formula, space group, case, lab value, functional, result
In₃Ga₄P₆As, "R3m, no. 160", "+3% (0001) biaxial strain, out-of-plane dimension fixed", -, DSH, calculated band gap 1.24 eV
Ba₄Se₃SI₄, "C2, no. 5", -, -, evGW@r2SCAN, calculated band gap 3.04 eV
Y₂ScGa₆, "P6/mmm, no. 191", -, -, PET-OMAD-S (machine-learned potential), shear modulus (Hill average) 45.46 GPa; Young's modulus (Hill average) 113.5 GPa; elastic constant C11 170.7 GPa; elastic constant C12 52.47 GPa; elastic constant C13 53.95 GPa; elastic constant C33 73.53 GPa
C₂INO, "P-1, no. 2", -, -, rMGGAC, calculated smallest direct gap 2.941 eV
Ti₃WRu₄, "P4/mmm, no. 123", -, -, PET-OMat-S (machine-learned potential), elastic constant C44 105.7 GPa; Poisson's ratio (Hill average) 0.298; longitudinal speed of sound in a polycrystal 5.981 km/s; transverse speed of sound in a polycrystal 3.207 km/s; elastic Debye temperature 435.3 K
Cs2LiBiCl6, Fm-3m, -, -, optB88-vdW, energy of formation -1.89 eV/atom
monoclinic WO₃, "P2₁/c, no. 14", -3% [100] uniaxial strain, unstrained WO3 (P21/c): volume 13.24 Å³/atom (diffraction), PET-OMat-S (machine-learned potential), volume 13.7 Å³/atom
Ba₂AgAs, "R-3m, no. 166", -, -, r2SCAN, mean electron mass 0.34 m_e